{"compound": "ZrO2", "space_group": "P21/m", "method": "r²SCAN+rVV10", "atomic volume [Å^3/atom]": 11.7, "measured": "ZrO2 (P21/c): volume 11.73 Å³/atom (298 K, diffraction)"}
{"compound": "La2WO5(O2)", "space_group": "P3", "method": "r²SCAN+rVV10", "atomic volume [Å^3/atom]": 13.5}
{"compound": "Ag2ScRuO5", "space_group": "Pnma", "method": "DFT-r2SCAN", "total magnetic moment per atom [μB per atom]": 0.00}
{"compound": "NdFe10Si2", "space_group": "Immm", "method": "DFT-r2SCAN", "crystallographic density Dx [g/cm3]": 7.32, "energy above the lowest-energy combination of other phases [meV per atom]": 63, "Fermi-level density of states [per eV per atom]": 0.57}
{"compound": "HfNbMn3Fe", "space_group": "P63mc", "method": "DFT-r2SCAN", "formation energy from the elements [eV/atom]": -0.08}
{"compound": "CuZn3O3", "space_group": "Cmc21", "method": "DFT-r2SCAN", "formation energy from the elements [eV/atom]": -1.35}
{"compound": "S", "space_group": "R-3", "method": "r²SCAN+D4", "atomic volume [Å^3/atom]": 23.6, "measured": "volume 23.56 Å³/atom (183 K, diffraction)"}
{"compound": "BaNiTe3", "space_group": "Cmcm", "method": "DFT-r2SCAN", "crystallographic density Dx [g/cm3]": 6.71, "energy above the lowest-energy combination of other phases [meV per atom]": 187, "energy of cohesion [eV/atom]": 3.50, "Fermi-level density of states [per eV per atom]": 0.43}
{"compound": "NbSiSe3", "space_group": "R-3", "method": "r²SCAN+rVV10", "E_exf [meV/Å^2]": 20.1}
{"compound": "Mn2Zn", "space_group": "I4/mmm", "method": "DFT-r2SCAN", "formation energy from the elements [eV/atom]": -0.09}
{"compound": "InF3", "space_group": "P6322", "system": "non-spin-polarized", "method": "DFT-r2SCAN", "atomic volume [Å^3/atom]": 14.2, "measured": "InF3 (R-3c): volume 15.19 Å³/atom (diffraction)"}
{"compound": "CuScSiS4", "space_group": "I-4", "method": "DFT-r2SCAN", "bulk elastic modulus [GPa]": 45}